Computed values

Au4VNb3 in I4/mmm | DFT-LDA | magnetic moment per atom 0.03 μ_B/atom
AlNaGe in F-43m | DFT (PBEsol) (remark: without LO-TO splitting) | ω_max(Γ) 269 1/cm
Ga2InTe2 in R3m | r2SCAN meta-GGA | formation energy -0.22 eV atom⁻¹
Al8La3Sr in P3m1 | r2SCAN+SOC | formation energy -0.45 eV atom⁻¹
MgCdGe2P4 in I-4 | DFT (PBEsol) (remark: without LO-TO splitting) | ω_max(Γ) 379 1/cm
Nb2WC2Si in P6_3/mmc | PET-OMat-S (machine-learned potential) | min. optical phonon freq. at Γ (imag. as negative) 55.93 1/cm
ZnCd3S4 in P-43m | DFT-LDA (remark: doubtful) | low-frequency dielectric constant 9.6
AlBiO2S in P4mm | HSE06 hybrid DFT | lattice parameter a 3.703 Å | c-axis lattice parameter 5.551 Å | crystal density 6.547 g/cm3 | average nearest-neighbour interatomic distance 2.079 Å
cubic CaSiO3 perovskite in Pm-3m, +1.5% biaxial strain in the (110) plane | r2SCAN meta-GGA | atomic volume 9.3 Å^3/atom [measured: unstrained CaSiO3 (P-1): volume 13.36 Å³/atom (diffraction)]
Mg3AuAg2 in P4/mmm | HSE06 hybrid DFT | incompressibility 69 GPa
hexagonal LiO in P63/mmc | DFT-LDA | computed minimum direct energy gap 2.122 eV [measured: optical gap 3.0 eV (powder, 295 K, UV/Vis diffuse reflectance)]
ZrZn2O4 in Fd-3m | DFT (PBEsol) | Hill-averaged shear modulus G_H 43.55 GPa | VRH-averaged elastic modulus E 120.3 GPa | C11 197.9 GPa | C12 153.2 GPa | C44 67.97 GPa
AlCo2Si in Fm-3m, +1.6% biaxial strain in the (110) plane, other dimensions held | vdW-DF2 | min. optical phonon freq. at Γ (imag. as negative) 185.0 1/cm
Ni2Al in Cmc21, at 2.5 GPa | HSE06 hybrid DFT | computed band gap 0.00 eV
Ga4InAlP2As4 in C222 | HSEsol | computed band gap 1.81 eV
CuRh in P4/nmm | optB86b-vdW | formation energy 0.04 eV atom⁻¹
La2Cu2GeAl in P-6m2, on the lattice of La2Cu2GeSn | HSEsol | computed band gap 0.00 eV
CrB-type YGe in Cmcm, +1.6% biaxial strain in the (001) plane, other dimensions held | rSCAN | DOS near E_F (about ±0.2 eV) 0.458 states/eV per atom | average band velocity magnitude at E_F 4.961 10⁵ m/s | elastic strain energy 7.328 meV atom⁻¹ | half-trace of the in-plane stress tensor (compression negative) 3.125 GPa
FeMn3Hf2 in R-3m, +1% uniaxial strain along [0001] | HSE06 hybrid DFT | computed band gap 0.00 eV
CaSr2BaSe4 in P2/m, -2% uniaxial strain along [100] | GLLB-SC | computed band gap 4.05 eV
Al3InSb4 in Pmm2 | r2SCAN meta-GGA (remark: without LO-TO splitting) | ω_max(Γ) 330 1/cm
Al3PtLu2 in R-3m | MACE-MPA-0 (machine-learned potential) (remark: without LO-TO splitting) | ω_max(Γ) 369 1/cm
Ga2RhMg3 in Immm, +2% uniaxial strain along [100], other dimensions held | HSE06 hybrid DFT (remark: doubtful: it relaxed to a cell whose proportions differ from the given one's by over 8%) | computed band gap 0.00 eV
Cu3TaSe4 in P-43m | DFT (PBEsol) | formation energy -0.29 eV atom⁻¹